{"compound": "perovskite CsCaF3", "method": "r2SCAN+U, scaled to measurement", "Mn²⁺ emission energy (r2SCAN+U) [eV]": 2.23}
{"compound": "Cd11V(CN2)12", "space_group": "C2/m", "method": "B3LYP", "cell volume per atom [Å³/atom]": 13.6}
{"compound": "hafnium tantalum carbide Hf2Ta2C3", "space_group": "R-3m", "system": "(10-17) face", "method": "r2SCAN meta-GGA", "remark": "on (10−17), with the saddle 0.61 eV below the gas", "E_a(H2O(g) dissociative adsorption, r2SCAN) [eV]": 0.00}
{"compound": "orthorhombic Ba2In2O5", "system": "neutral O vacancy defect (VO)", "method": "r2SCAN meta-GGA", "net moment change per monovacancy (ΔM_vac) [Bohr magnetons]": 0.00}
{"compound": "Ba2TeBr2", "space_group": "P-3m1", "method": "r2SCAN meta-GGA", "total magnetic moment per atom [μ_B/atom]": 0.00}
{"compound": "post-spinel NaV2O4", "method": "r2SCAN+U", "modulus of rigidity (G) [GPa]": 79, "Young's modulus [GPa]": 203}
{"compound": "Cu10Hg3Cd2Sn5S20", "space_group": "C2", "method": "r2SCAN meta-GGA", "modulus of rigidity (G) [GPa]": 25, "Young's modulus [GPa]": 67}
{"compound": "TiNF", "space_group": "Pmmn", "system": "vanadium at the Ti position", "method": "the study of a defect (r2SCAN+rVV10, against HSE06's band edges)", "defect formation enthalpy at mid-gap E_F under the growth conditions most favourable to the defect [eV]": 0.80}
{"compound": "LaAuSb", "space_group": "P63/mmc", "method": "r2SCAN meta-GGA", "theoretical VBM–CBM gap [eV]": 0.00}
{"compound": "Ag2CdSiS4", "space_group": "Pc", "method": "r2SCAN meta-GGA", "calculated density [g cm⁻³]": 4.51, "cohesive energy per atom [eV/atom]": 3.49}
{"compound": "Zn2TeS", "space_group": "I-42d", "method": "HSE06 hybrid DFT", "theoretical smallest direct gap [eV]": 2.58, "theoretical band-gap energy (incl. SOC) [eV]": 2.44, "lab value": "ZnS0.5Te0.5 (alloy): band gap = 2.36 eV"}
{"compound": "Sr-Bi compound Sr3Bi5", "space_group": "Fdd2", "system": "(011) face", "method": "RPBE", "remark": "on the Sr side of (011), next to Sr", "dissociation barrier of adsorbed CO2 (RPBE) [eV]": 0.97, "E_a(CO2(g) dissociative adsorption, RPBE) [eV]": 0.218, "RPBE energy of CO2 fragments coadsorbed on neighboring sites [eV]": -0.03, "E_TS for CO2 dissociation in RPBE [eV]": 0.22}
{"compound": "Ca-Ni-Ga compound CaNi3Ga2", "space_group": "P6/mmm", "method": "r2SCAN meta-GGA", "E_f [eV/atom]": -0.45}
{"compound": "MgAg2Zn", "space_group": "Fm-3m", "method": "r2SCAN meta-GGA", "bulk elastic modulus [GPa]": 88}
{"compound": "wolframite InTaO4", "space_group": "P2/c", "method": "DD-r2SCANH with spin-orbit coupling", "energy by which the lowest direct gap exceeds the band gap with the DD-r2SCANH functional [eV]": 0.19}
{"compound": "gamma-GaSe", "space_group": "R3m", "method": "r2SCAN+rVV10", "theoretical VBM–CBM gap [eV]": 1.43, "lab value": "band gap = 2.0 eV"}